DFT results

cubic CrMnPtZn (space group F-43m) by r²SCAN -> unscreened intraband plasma energy 5.09 eV, lowest volume plasmon energy Ep 14.31 eV, total solar absorptance of an opaque surface 46 %, luminous transmittance of a 10 nm thick film 29 %, mean imaginary dielectric constant ε₂ due to interband transitions at wavelengths of 800 to 2500 nm 20
cubic YScRhIr (space group F-43m) by r²SCAN -> mean net atomic charge of Y from Bader analysis 1.64 e, mean net atomic charge of Sc from Bader analysis 1.61 e, mean net atomic charge of Rh from Bader analysis -1.31 e, mean net atomic charge of Ir from Bader analysis -1.94 e
monoclinic CuCrHfS4 (space group Cm) by r²SCAN -> band center ε_3p − E_VBM of occupied S states -3.40 eV
rhombohedral La2IrBr (space group R-3m) by r²SCAN+rVV10 -> CIE L* 56, a* coordinate in CIELAB color space 11, CIELAB yellow-blue coordinate b* -13, chroma C* 17
Tl2AgCu2F7 (space group I4/mmm) by r²SCAN -> N(EF) with SOC 0.14 per eV per atom
Ba2Au (space group P-3m1) by r²SCAN+rVV10 -> stiffness matrix element C11 27.5 GPa, stiffness matrix element C12 9.8 GPa, stiffness matrix element C13 7.7 GPa, stiffness matrix element C33 18.9 GPa, stiffness matrix element C44 4.3 GPa, stiffness matrix element C14 -2.7 GPa
hexagonal GdIr3B2 (space group P6/mmm) by r²SCAN -> Gd atomic magnetic moment μ(Gd) 7.19 μ_B
CaLa3Co2O8 (space group Cm) by r²SCAN+U -> electron effective mass along [010] 1.2 m_e, electron effective mass along [001] 3.2 m_e
K2Fe2NpO6 (space group Cm) by r²SCAN+U -> energy above the hull (EAH) 109 meV/atom, crystal density 5.26 g cm⁻³, formation energy with SOC -2.259 eV per atom
monoclinic Ca2AgGe2 (space group C2/m) by r²SCAN -> 3d-projected local density of states at the Fermi level per eV per calcium atom 0.24, 4d-projected local density of states at the Fermi level per eV per silver atom 0.072, 4s-projected local density of states at the Fermi level per eV per germanium atom 0.012, 4p-projected local density of states at the Fermi level per eV per germanium atom 0.46
trigonal Ba3PbZr2O9 (space group P-3m1) by r²SCAN -> energy separation between the two highest valence bands 0.00 eV
orthorhombic ordered Au7Sn0.5Ge0.5 (space group Amm2) by r²SCAN -> mean atomic volume 17.9 Å³ per atom
orthorhombic Ag3ZnAl2 (space group Pmmn) by r²SCAN -> absorption cross section per unit volume of a small sphere in water from 400 to 700 nm 11 μm²/μm³, absorption cross section per unit volume of a small sphere in water from 700 to 1350 nm 4.1 μm²/μm³
Cr2GeVS6 (space group R3) by r²SCAN shifted to the HSE06 gap -> long-wavelength index of refraction 3.65, electronic part of the relative permittivity (εel) 13.3, refractive index n (λ = 589 nm) 2.93, static electronic birefringence 0.209, optical anisotropy Δn (589 nm) 0.458, direct absorption edge (α = 1 μm⁻¹) 1.13 eV
orthorhombic Ca3TeO4Br2 (space group Amm2) by r²SCAN -> Vzz(Te) -40.7 ×10²¹ V/m², electric field gradient asymmetry η at the tellurium nucleus 0.00, Vzz(O) 9.42 ×10²¹ V/m², electric field gradient asymmetry η at the oxygen nucleus 0.42, size of the O NMR quadrupolar coupling CQ 5.83 MHz, max. NQR freq. (O) 1.69 MHz
TaAu8 (space group I4/mmm) by r²SCAN -> Fermi-level density of states 0.39 per eV per atom
monoclinic Na2ZrMo3O12 (space group C2/c) by r²SCAN -> effective mass of holes at 4° to the c-axis 4.5 m_e, hole effective mass along [010] 6.6 m_e, valence-band hole effective mass at an angle of 4° to the reciprocal axis a* 10 m_e
monoclinic CoRh2Pt6 (space group C2/m) by r²SCAN -> mean atomic volume 14.7 Å³ per atom
hexagonal Cu4(NH3)(CN2)2 (space group P6_3mc) by r²SCAN -> mean atomic volume 10.7 Å³ per atom
orthorhombic Pd3Pt3Al2 (space group Pmmm) by r²SCAN -> formation energy from the elements -0.66 eV per atom
triclinic Rb4HfO4 (space group P-1) by r²SCAN -> ratio of bulk to shear moduli (K/G) 2.61, vl 3.29 km s⁻¹, sound velocity vT (shear mode) 1.66 km s⁻¹, average sound velocity 1.86 km s⁻¹, Debye temperature TD 195 K, glass limit of κ_lat 0.46 W/mK
Ti4Ir3Cu (space group Fmmm) by r²SCAN -> CIE L* 75, a* coordinate in CIELAB color space 4, CIELAB yellow-blue coordinate b* 3, chroma C* 5
rhombohedral thallium chlorate (TlClO3) (space group R3m) by r²SCAN -> shear modulus 10.6 GPa, Young's modulus of elasticity 27.6 GPa, Poisson's ratio 0.30, crystal density 5.59 g cm⁻³, bulk modulus of elasticity 22.0 GPa, universal anisotropy factor AU 0.73 [measured: density 5.5 g/cm³ (trigonal)]
tetragonal Ta3Rh2Ir (space group P4/mmm) by r²SCAN -> unscreened intraband plasma energy 7.22 eV, minimum Drude plasma frequency over polarization directions 6.97 eV, total solar absorptance of an opaque surface 37 %, luminous transmittance of a 10 nm thick film 17 %, width of the hyperbolic frequency range 0.00 eV, mean imaginary dielectric constant ε₂ due to interband transitions at wavelengths of 800 to 2500 nm 18
trigonal V3MnGa2C2 (space group P3m1) by r²SCAN -> fractional change in magnetic moment per fractional change in volume 0.91, bulk modulus of elasticity 172 GPa
CaLa2Ni9 (space group R-3m) by r²SCAN -> ρ × λ (worst axis) 28.4 ×10⁻¹⁶ Ω m², current spin polarization -15 %
SrMgGa2Si (space group Imm2) by r²SCAN -> CIE L* 78, a* coordinate in CIELAB color space -1, CIELAB yellow-blue coordinate b* -5, chroma C* 5
monoclinic dithallium tritelluride (Tl2Te3) (space group Cc) by r²SCAN+rVV10 -> mean atomic volume 34.9 Å³ per atom [measured: volume 32.91 Å³/atom (diffraction)]
triclinic YCuMo2O8 (space group P1) by r²SCAN -> mean Bader atomic volume of yttrium 12.7 Å3, mean Bader atomic volume of copper 13.0 Å3, mean Bader atomic volume of molybdenum 9.0 Å3, mean Bader atomic volume of oxygen 13.5 Å3
guanine (C5H5N5O) by r²SCAN+rVV10 -> mean Bader atomic volume of carbon 6.4 Å3, mean Bader atomic volume of hydrogen 3.0 Å3, mean Bader atomic volume of oxygen 17.1 Å3, mean Bader atomic volume of nitrogen 14.4 Å3
cubic Pd6Ga2B (space group Fm-3m) by r²SCAN -> shear modulus 33.3 GPa, Young's modulus of elasticity 93.9 GPa, Poisson's ratio 0.41, crystal density 10.3 g cm⁻³, bulk modulus of elasticity 171 GPa, universal anisotropy factor AU 0.10
CaNiBN (space group P4/nmm) by r²SCAN -> formation energy from the elements -0.98 eV per atom